Simulation summary

beta-CaCr$_2$O$_4$ was studied in r²SCAN, where its largest atomic magnetic moment equals 2.39 μ_B, its net magnetization equals 0.00 T and its energy gain of the FM state over the most stable alternative spin configuration equals -24 meV per magnetic atom. In the lab, it shows an ordered moment of 2.88 μB (for Cr, 1.5 K, neutron powder diffraction).
Within r²SCAN, intermetallic Mn$_3$Ga$_2$Al$_2$ [P4/mmm] is found to have a largest atomic magnetic moment of 3.19 μ_B, a net magnetization of 0.00 T, an absolute spin polarisation at the Fermi level of 0.00 % and an energy gain of the FM state over the most stable alternative spin configuration of -32 meV per magnetic atom.
Within r²SCAN+U, the barium ruthenium oxide Ba$_3$Ru$_2$O$_9$ [R$\bar{3}$m] is found to have a largest atomic magnetic moment of 1.08 μ_B, a net magnetization of 0.00 T, an absolute spin polarisation at the Fermi level of 0.00 % and an energy gain of the FM state over the most stable alternative spin configuration of -8 meV per magnetic atom.
Ba$_8$Sr$_2$Au$_3$WO$_{16}$ [P$\bar{4}$m2] was studied in r²SCAN (remark: the magnetic order is undecided), where its largest atomic magnetic moment equals 0.42 μ_B, its net magnetization equals 0.02 T and its energy gain of the FM state over the most stable alternative spin configuration equals -3 meV per magnetic atom.
Within r²SCAN, BiNi7S16 [R-3] is found to have a largest atomic magnetic moment of 1.37 μ_B, a net magnetization of 0.06 T and an energy gain of the FM state over the most stable alternative spin configuration of -91 meV per magnetic atom.
VNi6Al [Fm-3m] was studied in r²SCAN+rVV10 (remark: the magnetic order is undecided), where its largest atomic magnetic moment equals 0.27 μ_B, its net magnetization equals 0.02 T, its absolute spin polarisation at the Fermi level equals 50 % and its energy gain of the FM state over the most stable alternative spin configuration equals 1 meV per magnetic atom.
the iron cobalt boride FeCo$_2$B [Pnma] was studied in r²SCAN, where its largest atomic magnetic moment equals 2.79 μ_B, its net magnetization equals 1.71 T and its absolute spin polarisation at the Fermi level equals 54 %.
Within r²SCAN, the manganese palladium telluride MnPd$_8$Te$_2$ [C2/m] is found to have a largest atomic magnetic moment of 4.25 μ_B, a net magnetization of 0.00 T, an absolute spin polarisation at the Fermi level of 0.00 % and an energy gain of the FM state over the most stable alternative spin configuration of -25 meV per magnetic atom.
Within r²SCAN+rVV10, CuGe$_3$S$_8$F$_{48}$ [C2/m] (remark: the magnetic order is undecided) is found to have a largest atomic magnetic moment of 0.52 μ_B, a net magnetization of 0.01 T and an energy gain of the FM state over the most stable alternative spin configuration of 0.0 meV per magnetic atom.
V4MoMn [P4/mmm] was studied in r²SCAN+rVV10, where its largest atomic magnetic moment equals 1.94 μ_B, its net magnetization equals 0.00 T and its absolute spin polarisation at the Fermi level equals 0.00 %.
Within r²SCAN+U, the lanthanum copper zirconium oxide La$_3$Cu$_{28}$ZrO$_{48}$ [Fmm2] (remark: the magnetic order is undecided) is found to have a largest atomic magnetic moment of 0.86 μ_B, a net magnetization of 0.01 T and an absolute spin polarisation at the Fermi level of 41 %.
Within r²SCAN+rVV10, the mercury zinc cobalt telluride Hg$_8$Zn$_3$CoTe$_{12}$ [P1] is found to have a largest atomic magnetic moment of 2.26 μ_B, a net magnetization of 0.00 T and an energy gain of the FM state over the most stable alternative spin configuration of -18 meV per magnetic atom.
Within r²SCAN+U, K2V3O8 [P4bm] (remark: the magnetic order is undecided) is found to have a largest atomic magnetic moment of 0.66 μ_B, a net magnetization of 0.06 T and an energy gain of the FM state over the most stable alternative spin configuration of 0.0 meV per magnetic atom. In experiments on it, the ordered moment is 0.72 μB (single crystal, for V, 1.6 K, single-crystal neutron diffraction).
Within r²SCAN+U+rVV10, the barium copper fluoride Ba$_2$CuF$_6$ [Cmce] (remark: the magnetic order is undecided) is found to have a largest atomic magnetic moment of 0.79 μ_B, a net magnetization of 0.09 T and an energy gain of the FM state over the most stable alternative spin configuration of 0.0 meV per magnetic atom.
Within r²SCAN, intermetallic Co$_4$Ir$_3$ [R$\bar{3}$m] is found to have a largest atomic magnetic moment of 2.09 μ_B, a net magnetization of 0.00 T, an absolute spin polarisation at the Fermi level of 0.00 % and an energy gain of the FM state over the most stable alternative spin configuration of -4 meV per magnetic atom.
Fe2CoAl [P4/nmm] was studied in r²SCAN, where its largest atomic magnetic moment equals 2.79 μ_B, its net magnetization equals 1.55 T, its absolute spin polarisation at the Fermi level equals 20 % and its energy gain of the FM state over the most stable alternative spin configuration equals 112 meV per magnetic atom.